1. HfLi₄O₄ (Cmcm, #63): HSE06 magnetic moment 0.00 μB per atom
2. VYLiO₄ (P4/nmm, #129): r²SCAN+U magnetic moment 0.00 μB per atom
3. Li3GaH6 (R-3): r2SCAN magnetic moment 0.00 μB per atom
4. GaCsBr₃ (Fm3̄m, #225): rev-vdW-DF2 magnetic moment 0.00 μB per atom
5. InRhLi₂ (F4̄3m, #216): r2SCAN magnetic moment 0.00 μB per atom
6. NiCs₃Cl₅ (C2/m, #12): r²SCAN+U magnetic moment 0.00 μB per atom
7. Lu₄Pr₂O₉ (Cm, #8): r2SCAN (remark: 4f moments left out) magnetic moment 0.00 μB per atom
8. Cs₂SbBr₆ (R3̄m, #166): r2SCAN magnetic moment 0.00 μB per atom
9. NiY₂Si₃ (P6/mmm, #191): r2SCAN magnetic moment 0.00 μB per atom
10. CrBaRb₂Br₆ (P1̄, #2): r²SCAN+rVV10 magnetic moment 0.00 μB per atom
11. Ni₅Sb (R32, #155): r2SCAN (remark: the magnetic order is undecided) magnetic moment 0.00 μB per atom
12. MgMn6Ge6 (P6/mmm): r2SCAN (remark: the magnetic order is undecided) magnetic moment 0.00 μB per atom; vs expt.: saturation moment per atom 0.9385 μB (polycrystal, in a saturating field, 5 K, magnetisation at 9 T)
13. LiNa₇Ge₂O₈ (P1̄, #2): r2SCAN magnetic moment 0.00 μB per atom
14. OsMn₂K₄As₄ (I4̄2m, #121): r²SCAN+rVV10 magnetic moment 0.00 μB per atom
15. CrK₂S₂ (Ibam, #72): PBE magnetic moment 0.00 μB per atom
16. VRb₂Cl₄F₂ (C2/m, #12): r²SCAN+rVV10 magnetic moment 0.00 μB per atom
17. B2 MnNi (Pm-3m): r2SCAN magnetic moment 2.40 μB per atom
18. CsCO (I4/mmm, #139): r2SCAN magnetic moment 0.00 μB per atom
19. Fe₂MnNiO₆ (R3, #146): r²SCAN+U magnetic moment 0.50 μB per atom
20. TiRhMn₂O₆ (P1, #1): r²SCAN+U magnetic moment 0.00 μB per atom
21. LaBaS₂Cl (Pnma, #62): r²SCAN+rVV10 magnetic moment 0.00 μB per atom
22. In₄P₂S₃ (Imm2, #44): r2SCAN magnetic moment 0.00 μB per atom
23. LuSc2Hf6 (C2/m): r2SCAN magnetic moment 0.00 μB per atom
24. V₅SnC₃H (Pmn2₁, #31): PBE magnetic moment 0.00 μB per atom